Simulation summary

| Crystal | Symmetry | experiment | Theory | Volume per atom [Å³/atom] |
|---|---|---|---|---|
| Al2Se3 | Cc | volume 24.63 Å³/atom (diffraction) | r2SCAN meta-GGA | 25.3 |